Computed values

Within PBE+D3(BJ), LiO8 in C2/m (+1% biaxial strain in the (001) plane) is found to have an electronic density of states near the Fermi level (within about 0.2 eV) of 0.383 states/eV per atom, an E_strain of 0.207 meV atom⁻¹ and a direction-averaged in-plane stress σ_ip (positive for tension) of 0.843 GPa.
Within PBE, Na2TaNbO6 in P4/mmm is found to have a ΔH_f of -2.6 eV/atom.
LuScSi2O7 in C2 (-1.5% biaxial strain in the (001) plane) was studied in PBEsol, where its hole conductivity effective mass (directional harmonic mean) equals 2.857 m₀, its E_strain equals 4.193 meV atom⁻¹ and its direction-averaged in-plane stress σ_ip (positive for tension) equals -3.580 GPa.
Cr4PtSi in Pccm was studied in PBE, where its max. atomic spin moment m_s equals 1.190 μB.
V₂N in I4₁/amd, tetragonal was studied in LDA (VWN), where its calculated E_g equals 0.0 eV.
CoPdCuIn in F-43m was studied in r²SCAN, where its total magnetic moment per atom equals 0.5 μB/atom.
InCu in R3̄m, rhombohedral (P = 20 GPa) was studied in PBE (remark: without LO-TO splitting), where its top zone-centre optical mode equals 253 cm^-1.
Within LDA, ordered In₀.₄Ga₀.₄Al₀.₂N in R3m, rhombohedral (uniaxial [112̄0] strain of +2%) is found to have an electron effective mass of 0.26 m₀.
In the lab, AlRu (Pm-3m) shows a Poisson's ratio of 0.28 (polycrystal, experimental column of Table 8). Within PBE, CsCl-type AlRu is found to have a Voigt-Reuss-Hill Poisson ratio ν_VRH of 0.274, a longitudinal sound speed in the polycrystalline material of 6.643 km s⁻¹, a transverse wave speed c_T in a polycrystalline solid of 3.706 km s⁻¹ and a Debye temperature derived from elastic moduli of 514.7 K.
Within rev-vdW-DF2, CuSn3O4 in P4mm is found to have an electronic density of states near the Fermi level (within about 0.2 eV) of 0.223 states/eV per atom.
Al₄Ni₃Pt in R3, rhombohedral was studied in PBE, where its electronic density of states near the Fermi level (within about 0.2 eV) equals 0.272 states/eV per atom.
Within HSE06, ordered In₁.₅Ga₀.₅O₃ in R3, rhombohedral (-0.8% equibiaxial strain in (0001)) is found to have a calculated E_g of 3.1 eV.
In experiments on Ti (P63/mmc), the C44 is 46.7 GPa (hexagonal, single crystal, 293 K). α-Ti in P63/mmc was studied in GFN1-xTB (tight binding), where its elastic tensor component C44 equals 46.84 GPa.
Within LDA (VWN), moschelite (HgI) (P = 2 GPa) is found to have a hole conductivity effective mass (directional harmonic mean) of 0.378 m₀.
K₆SbBi in P6̄m2, hexagonal was studied in r²SCAN (remark: doubtful: it includes the strain energy of another functional's geometry), where its ΔH_f equals -0.5 eV/atom.
Within PET-OMAD-S (machine-learned potential), CrSO6 in P4mm is found to have a min. optical phonon freq. at Γ (imag. as negative) of -245.2 cm^-1.
Within PBE, TiSiC₂ in P3m1, trigonal (lattice parameters set to ZrSiC₂ values) (remark: without LO-TO splitting) is found to have a top zone-centre optical mode of 671 cm^-1.
Within PBE, L10-ordered MnIr (+2.4% biaxial strain parallel to (110), zero out-of-plane strain) is found to have an electronic density of states near the Fermi level (within about 0.4 eV) of 1.146 states/eV per atom, a max. atomic spin moment m_s of 2.642 μB, an E_strain of 22.54 meV atom⁻¹ and a direction-averaged in-plane stress σ_ip (positive for tension) of 10.77 GPa.
Within MACE-MPA-0 (machine-learned potential), MoSi3C4 in P3m1 is found to have a min. optical phonon freq. at Γ (imag. as negative) of 96.32 cm^-1.
Experimentally, Si (Fd-3m) has a shear modulus of 65 GPa, a Young's modulus of 179 GPa, a Poisson's ratio of 0.28 (298 K), a microindentation hardness of 1150 kgf/mm², a longitudinal speed of sound of 9.2 km/s and a transverse speed of sound of 5.4 km/s. hexagonal diamond Si in P6₃/mmc, hexagonal was studied in PBEsol (remark: doubtful), where its Hill-averaged shear modulus G_H equals 60.50 GPa, its aggregate Young's modulus Y (VRH) equals 149.4 GPa, its Voigt-Reuss-Hill Poisson ratio ν_VRH equals 0.235, its empirical Vickers hardness estimate equals 9.136 GPa, its longitudinal sound speed in the polycrystalline material equals 8.659 km s⁻¹ and its transverse wave speed c_T in a polycrystalline solid equals 5.098 km s⁻¹.
TiYSi in P4/nmm, tetragonal was studied in PBE, where its electronic density of states near the Fermi level (within about 0.2 eV) equals 1.056 states/eV per atom.
MnGeO2 in C2/m was studied in rev-vdW-DF2, where its total magnetic moment per atom equals 1.2 μB/atom.
Experimentally, Mn3GaN (Pm-3m) has an ordered moment of 2.34 μB (cubic, for Mn, 4.2 K). Within PBEsol, Mn3GaN in Pm-3m is found to have an electronic density of states near the Fermi level (within about 0.2 eV) of 0.714 states/eV per atom, a spin polarization P close to the Fermi level of -30.59 % and a max. atomic spin moment m_s of 0.997 μB.
Within HSE06, Cd4S2SeTe in P3m1 (P3m1 order with 10% unlike pairs) is found to have a calculated E_g of 0.7 eV.
HfTiIr2Si4 in Pm (+2% biaxial strain in the (001) plane) was studied in PBEsol, where its electronic density of states near the Fermi level (within about 0.2 eV) equals 0.558 states/eV per atom, its E_strain equals 8.848 meV atom⁻¹ and its direction-averaged in-plane stress σ_ip (positive for tension) equals 4.765 GPa.
ordered Ge₀.₂₅Si₀.₇₅O₂ in C2, monoclinic (+1.6% biaxial strain parallel to (001), zero out-of-plane strain) was studied in PBEsol, where its average nearest-neighbor distance ⟨d_NN⟩ equals 1.633 Å, its smallest first-neighbour distance of germanium equals 1.740 Å and its maximum distance from Ge to its first-shell neighbors equals 1.744 Å.
Within PET-OMat-S (machine-learned potential), Sn₂RbTlI₆ in P4/mmm, tetragonal is found to have a ΔH_f of -0.8 eV/atom.
Mo₂WNb in Fm3̄m, cubic was studied in PBE, where its cell parameter a equals 6.396 Å, its theoretical density equals 11.90 g/cm³ and its average nearest-neighbor distance ⟨d_NN⟩ equals 2.769 Å.
In experiments on SnCaO3 (orthorhombic perovskite), the band gap is 4.4 eV. cubic perovskite SnCaO₃ was studied in LDA, where its calculated E_g equals 1.7 eV.
Within PET-OMAD-S+D3(BJ) (machine-learned potential), GaAl2Sb3 in P3m1 is found to have a volume of 28 Å³/atom.
CuFe2Co2Ni7 in P-4m2 was studied in MACE-MPA-0 (machine-learned potential), where its min. optical phonon freq. at Γ (imag. as negative) equals 109.7 cm^-1.
CaSr₂F₆ in Immm, orthorhombic (+2.4% equibiaxial strain in (001)) was studied in PBEsol, where its min. optical phonon freq. at Γ (imag. as negative) equals 106.4 cm^-1 and its mean electronic dielectric constant ε_∞ equals 2.283.